- Zr3TiN4 (R-3m): r²SCAN, intrinsic part, bands filled at 300 K σSH (r2SCAN, spin ∥ spin current) 42 ħ/e S/cm, r2SCAN SHC -54 ħ/e S/cm
- Zr4SiC3 (P6_3/mmc, hexagonal): r2SCAN second-largest principal plasma energy ħω_p as a fraction of the largest 1, total solar absorptance of a smooth, flat surface 48 %, visible light transmittance of a film 10 nm thick 27 %, −ε′/ε″ (633 nm) 0.00, R(633 nm) 52 %, reflectance contrast between polarisations at 633 nm 6 points
- MgSb2O6 (P42/mnm): HSE06 calculated direct gap Eg^dir 3.30 eV, calculated E_gap with SO coupling 3.31 eV, ρ 6.02 g/cm^3, decomposition energy (negative if stable) -141 meV atom⁻¹ [lab value: optical gap = 4.3 eV (powder, optical), band gap = 4.05 eV (powder, UV-vis diffuse reflectance), density = 5.7 g/cm³ (bystromite, natural mineral)]
- Hf4WN4 (I4/m, tetragonal): r2SCAN E_form -1.51 eV atom⁻¹
- Cr2SiO4 (Fddd, orthorhombic): r2SCAN bulk elastic modulus 118 GPa [lab value: bulk modulus = 94.7 GPa (thenardite structure, high-pressure structure refinement)]
- Pd5HgZn2(001) surface (I4/mmm, tetragonal): r²SCAN+rVV10 surface energy per unit area 1.68 J m-2
- Bi5Rh2O12 (C2/m, monoclinic): r2SCAN calculated bandgap 0.00 eV
- Pt3Al (P4/mbm): r2SCAN E_form -0.74 eV atom⁻¹ [lab value: formation enthalpy = -280 kJ/mol (quoted from the de Boer 1988 and Pretorius 1991 compilations)]
- LiInGe2Se6 (Cc, monoclinic): HSEsol calculated direct gap Eg^dir 2.28 eV, calculated E_gap with SO coupling 2.21 eV, ρ 4.54 g/cm^3, decomposition energy (negative if stable) 11 meV atom⁻¹
- AgMg2GaTe4 (I-42m), (001) surface: r2SCAN surface energy per unit area 0.44 J m-2
- TaMo4 (I4/mmm, tetragonal): the bands' velocities (r²SCAN, with PBEsol's spin-orbit correction) ħω_p (r2SCAN, incl. any SOC correction) 6.27 eV
- wurtz-stannite Cu2FeSiSe4: HSE06 calculated bandgap 2.12 eV